Simulation summary

* ordered Sr$_{0.5}$Ca$_{0.5}$F$_2$ in R$\bar{3}$m, #166, under biaxial strain of +3% in the (0001) plane: DFT-PBEsol (remark: without LO-TO splitting) maximum zone-center phonon frequency (no LO-TO splitting) 323 1/cm
* BaIn2 in P4/nmm, -3% uniaxial strain along [110]: PET-OMAD-S (machine-learned potential) (remark: without LO-TO splitting) maximum zone-center phonon frequency (no LO-TO splitting) 131 1/cm
* B1 potassium fluoride, ε_[001] = +2%, uniaxial: DFT-PBEsol (remark: without LO-TO splitting) maximum zone-center phonon frequency (no LO-TO splitting) 189 1/cm; vs experimental value: unstrained KF (Fm-3m): highest zone-centre phonon 185.8 cm⁻¹
* ordered In$_{0.5}$Al$_{0.5}$Sb in R3m, #160: PET-MAD-S 1.6 (machine-learned potential) (remark: without LO-TO splitting) maximum zone-center phonon frequency (no LO-TO splitting) 308 1/cm
* 2H-gallium(III) antimonide: vdW-DF-cx (remark: without LO-TO splitting) maximum zone-center phonon frequency (no LO-TO splitting) 225 1/cm; vs experimental value: GaSb (F-43m): highest zone-centre phonon 226 cm⁻¹ (by Raman scattering, on a bulk sample)
* HfTaNbN3 in I4mm: PET-OMat-S (machine-learned potential) (remark: without LO-TO splitting) maximum zone-center phonon frequency (no LO-TO splitting) 595 1/cm
* Ge3Si in P-4m2, +1.5% uniaxial strain along [100], other dimensions held: GFN1-xTB (tight binding) (remark: without LO-TO splitting) maximum zone-center phonon frequency (no LO-TO splitting) 313 1/cm
* WO3 in Pm-3m: LAK (remark: without LO-TO splitting) maximum zone-center phonon frequency (no LO-TO splitting) 588 1/cm
* wurtzite gallium monoarsenide, under biaxial strain of -2.4% in the (0001) plane: PBE+D3(BJ) (remark: without LO-TO splitting) maximum zone-center phonon frequency (no LO-TO splitting) 283 1/cm; vs experimental value: GaAs (P63mc): highest zone-centre phonon 267 cm⁻¹ (nanostructure, Raman scattering at room temperature)
* rubidium zirconium selenide Rb$_4$ZrSe$_4$ in P$\bar{4}$3m, #215: DFT-PBEsol (remark: without LO-TO splitting) maximum zone-center phonon frequency (no LO-TO splitting) 272 1/cm
* scandium yttrium nitride Sc$_3$Y$_2$N$_5$ in R$\bar{3}$m, #166: PET-OMat-S (machine-learned potential) (remark: without LO-TO splitting) maximum zone-center phonon frequency (no LO-TO splitting) 595 1/cm
* rock-salt TiN in Fm-3m: DFT-PBEsol (remark: without LO-TO splitting) maximum zone-center phonon frequency (no LO-TO splitting) 535 1/cm
* ordered Hf$_{0.5}$Zr$_{0.5}$O$_2$ in P$\bar{4}$m2, #115: optB88-vdW (remark: without LO-TO splitting) maximum zone-center phonon frequency (no LO-TO splitting) 648 1/cm
* V$_2$FeAu intermetallic in P4/mmm, #123: PET-OMat-S (machine-learned potential) (remark: without LO-TO splitting) maximum zone-center phonon frequency (no LO-TO splitting) 256 1/cm
* barium lead zirconium oxide BaPbZr$_2$O$_6$ in Pmm2, #25: DFT-r2SCAN (remark: without LO-TO splitting) maximum zone-center phonon frequency (no LO-TO splitting) 709 1/cm
* HgMg$_2$S$_2$Se in Cm, #8, constrained to the Cd$_2$HgS$_2$Se lattice: MACE-MPA-0 (machine-learned potential) (remark: without LO-TO splitting) maximum zone-center phonon frequency (no LO-TO splitting) 275 1/cm
* LaBiAl2O6 in Imm2: MACE-MPA-0 (machine-learned potential) (remark: without LO-TO splitting) maximum zone-center phonon frequency (no LO-TO splitting) 701 1/cm
* SbAl2PAs2 in Imm2: PET-MAD-S 1.6 (machine-learned potential) (remark: without LO-TO splitting) maximum zone-center phonon frequency (no LO-TO splitting) 379 1/cm
* hcp palladium in P6$_3$/mmc, #194: BLYP (remark: without LO-TO splitting) maximum zone-center phonon frequency (no LO-TO splitting) 187 1/cm
* spinel cadmium thiochromite in Fd$\bar{3}$m, #227, under biaxial strain of -0.5% in the (001) plane: DFT-PBE (remark: without LO-TO splitting) maximum zone-center phonon frequency (no LO-TO splitting) 369 1/cm; vs experimental value: unstrained CdCr2S4 (cubic spinel, Fd-3m): highest zone-centre phonon 396 cm⁻¹ (single crystal, Raman scattering)
* ordered Sn$_{0.2}$Si$_{0.8}$C in Imm2, #44, under biaxial strain of -1% in the (001) plane: DFT-PBEsol (remark: without LO-TO splitting) maximum zone-center phonon frequency (no LO-TO splitting) 880 1/cm
* delta′-NbN in P63/mmc, +2% uniaxial strain along [0001]: DFT-PBE (remark: without LO-TO splitting) maximum zone-center phonon frequency (no LO-TO splitting) 615 1/cm
* Pb$_3$S$_2$Se in P31m, #157: PET-OMat-S (machine-learned potential) (remark: without LO-TO splitting) maximum zone-center phonon frequency (no LO-TO splitting) 200 1/cm
* ordered Ge$_{0.75}$Sn$_{0.25}$ in P6$_3$mc, #186: DFT-PBE (remark: without LO-TO splitting) maximum zone-center phonon frequency (no LO-TO splitting) 252 1/cm